Simulation summary

rigid-ion Morse (force field) predicts that B1 ZnO (uniaxially strained by +2% along [110]) has a volume of 9.1 Å³ per atom. In experiments on unstrained ZnO (P63mc), the volume is 11.80 Å³/atom (diffraction).
PBEsol predicts that NbSiC2 in P3m1, No. 156 (remark: without LO-TO splitting) has a highest zone-center phonon of 776 cm⁻¹.
r2SCAN+D3(BJ) predicts that stishovite (SiO2) in P42/mnm, No. 136 (remark: doubtful: it includes the strain energy of another functional's geometry) has a formation energy of -2.98 eV per atom. Experiment gives it a formation enthalpy of -874.4 kJ/mol (stishovite, 298 K).
PBEsol predicts that PtAg in P-6m2, No. 187 (uniaxially strained by +1.5% along [0001]) has a volume of 15.8 Å³ per atom.
LDA gives LiMg2Pd in Fm-3m, No. 225 a density of states within about 0.2 eV of the Fermi level of 0.400 states/eV per atom and a mean Fermi velocity of 8.261 10⁵ m/s.
r2SCAN predicts that a 2D sheet of HfSSe (remark: doubtful) has an ionization energy of 6.15 eV.
WC predicts that BaPb3 in Pm-3m, No. 221 has a density of states within about 0.4 eV of the Fermi level of 0.451 states/eV per atom.
r2SCAN predicts that CsCl-type RuAl (+1.2% biaxial strain parallel to (001)) (remark: without LO-TO splitting) has a highest zone-center phonon of 318 cm⁻¹.